According to DFT (PBEsol), tetragonal Na2MgF4 (I4/mmm) has an elastic tensor component C13 of 32.29 GPa, an elastic tensor component C33 of 114.5 GPa, an elastic tensor component C44 of 26.50 GPa, a Poisson's ratio (Voigt–Reuss–Hill average) of 0.266, an isotropic aggregate VP of 6.099 km s⁻¹ and a polycrystalline shear wave velocity of 3.443 km s⁻¹.
When unstrained Tl4V2O7 (P-3m1) is measured, a = 5.939, c = 7.732 Å (293 K, diffraction). When unstrained Tl4V2O7 (phase not stated) is measured, the density is 8.21 g/cm³ (292 K). At the DFT (PBE) level, trigonal thallium pyrovanadate (P-3m1) (+2% uniaxial strain along [1-100]) shows a lattice constant a of 6.147 Å, a lattice parameter c of 7.916 Å, a mass per unit volume of 6.725 g cm⁻³, an average nearest-neighbor distance of 2.017 Å, a shortest V–neighbor distance in the first coordination shell of 1.704 Å and a largest V–ligand distance in the first coordination shell of 1.814 Å.
According to DFT (PBE), orthorhombic Re2FeCu (Pmm2) (-2.4% uniaxial strain along [001]) has a lattice constant a of 2.704 Å, a lattice constant b of 4.292 Å, a lattice parameter c of 4.570 Å, a mass per unit volume of 15.40 g cm⁻³, an average nearest-neighbor distance of 2.628 Å and a shortest Cu–neighbor distance in the first coordination shell of 2.637 Å.
At the DFT (PBEsol) level, orthorhombic FeSbI (Pmn2_1) shows a lowest Γ-point phonon frequency excluding acoustic modes (imaginary reported as negative) of 108.3 cm-1.
According to PET-MAD-S 1.6 (machine-learned potential), monoclinic In5S5Cl (P2_1/m) (+1.5% biaxial strain in the (001) plane) has a strain energy of 2.094 meV/atom and an avg. in-plane stress (+ = tension) of 0.900 GPa.
According to DFT (PBEsol), tetragonal molybdenum monoboride (-2.4% biaxial strain in the (001) plane) (remark: doubtful: the average over energy may be far from the value at the Fermi level itself, and can even change the other way) has an electronic density of states near the Fermi level (within about 0.2 eV) of 0.319 states/eV per atom.
According to DFT (PBEsol), trigonal ordered ZnS0.75Se0.25 (P3m1) (at 3 GPa) has a ΔV/V of -3.629 %.
At the DFT (PBEsol) level, orthorhombic Fe3Cu4In (Pmmm) shows a mass per unit volume of 9.006 g cm⁻³, an average nearest-neighbor distance of 2.505 Å, a lattice constant a of 3.655 Å, a lattice constant b of 3.765 Å, a lattice parameter c of 7.189 Å and a d_avg (Cu site to first-shell neighbours) of 2.701 Å.
At the DFT (PBEsol) level, orthorhombic SnGeSi (Pmm2) (-0.75% uniaxial strain along [001]) shows a cell volume per atom of 25.3 Å3/atom.
According to DFT (PBE), cubic ordered Cd0.75Hg0.25O (Pm-3m) has a mass per unit volume of 8.904 g cm⁻³, an average nearest-neighbor distance of 2.412 Å, a lattice constant a of 4.824 Å and an average distance from the Hg site to its 6 nearest neighbors of 2.412 Å.
According to HSEsol, orthorhombic InGa2As3 (Imm2) (+1% biaxial strain in the (010) plane, other dimensions held) has a calculated direct band gap of 0.680 eV.
At the PBEsol0 level, In2GaAl3P6 (P3m1) shows a calculated E_gap of 2.58 eV.
At the PET-MAD-S 1.6 (machine-learned potential) level, Ag2InSn (P-6m2) shows a VRH shear modulus G of 8.95 GPa, a Hill Young's modulus EH of 25.59 GPa, an elastic tensor component C11 of 70.18 GPa, an elastic tensor component C12 of 54.98 GPa, an elastic tensor component C13 of 49.34 GPa and an elastic tensor component C33 of 102.3 GPa.
According to Tersoff (force field), orthorhombic ordered Ge0.375Si0.625 (Cmm2) (+0.8% uniaxial strain along [010]) has a lowest Γ-point phonon frequency excluding acoustic modes (imaginary reported as negative) of 173.1 cm-1.
At the DFT (PBE) level, rhombohedral AlInO3 (R-3c) (+1% biaxial strain in the (0001) plane) shows a strain energy of 2.751 meV/atom and an avg. in-plane stress (+ = tension) of 4.532 GPa.
According to PW91, Sn2Si7C (P1) (+2.4% biaxial strain in the (001) plane) has a calculated E_gap of 0.00 eV.